Ta2PdS6 (C2/m): theory against experiment

Volume. Measurements give 19.25 Å³/atom (diffraction). Calculations give 19.37 Å³/atom with r²SCAN+D3(BJ), 19.5 Å³/atom with r²SCAN+rVV10, 18.02 Å³/atom with PBEsol, 19.36 Å³/atom with optB86b-vdW, 18.79 Å³/atom with vdW-DF-cx, 18.85 Å³/atom with r2SCAN, 17.97 Å³/atom with LDA, 18.66 Å³/atom with PBE+D3(BJ), 20.04 Å³/atom with rVV10, 18.16 Å³/atom with HSE06+D3, 18.15 Å³/atom with HSE06+D3(BJ), 19.18 Å³/atom with vdW-DF3-opt2 and 19.3 Å³/atom with rev-vdW-DF2.